First-principles data

Crystal & Symmetry & observed & Method & Remark & E$_{f}$ [eV atom⁻¹] \\
\hline
K$_{2}$La$_{2}$SSe$_{3}$ & P3m1, #156 & - & vdW-DF-cx & - & -1.98 \\
BeAu$_{2}$SiS$_{4}$ & I-4, #82 & - & PET-OMat-S (machine-learned potential) & - & -0.39 \\
calcium zinc oxide CaZn$_{7}$O$_{8}$ & P3m1, #156 & - & SevenNet-l3i5 (machine-learned potential) & - & -1.60 \\
Ca$_{4}$Pd$_{4}$ZnHg intermetallic & C2/m, #12 & - & r²SCAN+SOC & doubtful: it includes the strain energy of another functional's geometry & -0.71 \\
magnesium tantalum antimonide MgTaSb & P4/nmm, #129 & - & DFT-r2SCAN & - & -0.21 \\
TaMoAu$_{2}$ intermetallic & Cmmm, #65 & - & r²SCAN-L & - & 0.17 \\
VPtS2Se2 & P3m1 & - & rVV10 & - & -0.56 \\
Ba$_{2}$ZnCd intermetallic & Fm-3m, #225 & - & DFT-HSE06 & - & -0.22 \\
Mn$_{2}$InSbO$_{6}$ & R3, #146 & - & DFT (LDA) & not the ground state; doubtful: it includes the strain energy of another functional's geometry & -1.59 \\
Rb$_{2}$V$_{2}$Br$_{5}$Cl & Amm2, #38 & - & DFT-HSE06 & not the ground state & -1.79 \\
Si$_{2}$SeS$_{3}$ & C2, #5 & - & DFT-PBEsol & - & -0.60 \\
cristobalite-type PNO & I2$_{1}$2$_{1}$2$_{1}$, #24 & PNO (alloy, I-42d): formation enthalpy = -371.7 kJ/mol (298 K, high-temperature solution calorimetry in sodium molybdate melt) & DFT-r2SCAN & - & -1.28 \\
Be2MgHgSe4 & I-4 & - & PET-OMat-S (machine-learned potential) & - & -0.73 \\
manganese osmium silicide Mn$_{2}$OsSi & F-43m, #216 & - & OFR2 & not the ground state & -0.33 \\
CsSrInBr6 & P312 & - & PET-MAD-S 1.6 (machine-learned potential) & - & -1.85 \\
MgIn2Te4 & I-42m & - & DFT (LDA) & - & -0.46 \\